Computed values

r²SCAN, from the optical spectrum run on Cr4 Cu3 Te8 (Imm2, no. 44) finished: intraband plasma frequency = 2.17 eV
r²SCAN, from the optical spectrum run on Al2 Cu5 Pd1 (Pbam, no. 55) finished: intraband plasma frequency = 7.02 eV
r²SCAN, from the optical spectrum run on C6 Ta5 Zr1 (C2/m, no. 12) finished: intraband plasma frequency = 6.86 eV
r²SCAN, from the optical spectrum run on B3 Mn1 V1 (Cmcm, no. 63) finished: intraband plasma frequency = 3.57 eV
r²SCAN, from the optical spectrum run on LaNbSi (P4/nmm) finished: intraband plasma frequency = 2.90 eV
r²SCAN+rVV10, from the optical spectrum run on Al3 Cu1 Nb2 (R-3m, no. 166) finished: intraband plasma frequency = 1.99 eV
r²SCAN, from the optical spectrum run on Si2 Ti3 (P4/mbm, no. 127) finished: intraband plasma frequency = 3.49 eV
r²SCAN, from the optical spectrum run on B3 Ru2 Sc1 (Cmcm, no. 63) finished: intraband plasma frequency = 2.27 eV
r²SCAN, from the optical spectrum run on TiTaSi (Fmmm) finished: intraband plasma frequency = 3.78 eV
r²SCAN, from the optical spectrum run on delafossite platinum cobaltate finished: intraband plasma frequency = 4.82 eV
r²SCAN, from the optical spectrum run on Al1 Co1 Fe2 (F-43m, no. 216) finished: intraband plasma frequency = 6.35 eV
r²SCAN, from the optical spectrum run on Sr5Bi3O12 (P-1) finished: intraband plasma frequency = 1.20 eV
r²SCAN, from the optical spectrum run on Fe4 Ni1 (Fmmm, no. 69) finished: intraband plasma frequency = 6.61 eV
r²SCAN, from the optical spectrum run on YHf2B6 (P6/mmm) finished: intraband plasma frequency = 5.31 eV
r²SCAN+rVV10, from the optical spectrum run on C2 Hf3 O1 (C2/m, no. 12) finished: intraband plasma frequency = 4.69 eV
r²SCAN, from the optical spectrum run on MnP-type NiSi (Pnma), wavelength: 633, thickness: 10 finished: intraband plasma frequency = 5.41 eV; vs experimental value: plasma energy 3.8 eV (Drude fit to optical constants)
r²SCAN, from the optical spectrum run on Sc5Co2In4 (Pbam) finished: intraband plasma frequency = 2.69 eV
r²SCAN, from the optical spectrum run on Cu1 V1 (P2_1/m, no. 11) finished: intraband plasma frequency = 3.40 eV
r²SCAN, from the optical spectrum run on Nb1 Te5 (Cmcm, no. 63) finished: intraband plasma frequency = 3.45 eV
r²SCAN, from the optical spectrum run on Bi7 La3 (Cmmm, no. 65) finished: intraband plasma frequency = 4.38 eV
r²SCAN+rVV10, from the optical spectrum run on Co3Ni13 (Amm2) finished: intraband plasma frequency = 6.12 eV
r²SCAN+rVV10, from the optical spectrum run on Ba3 In2 Rh2 (Pbcm, no. 57) finished: intraband plasma frequency = 1.65 eV
r²SCAN, from the optical spectrum run on TaAu4 (I4/m) finished: intraband plasma frequency = 4.18 eV
r²SCAN, from the optical spectrum run on B4 Ca1 Ta1 (Pbam, no. 55) finished: intraband plasma frequency = 2.89 eV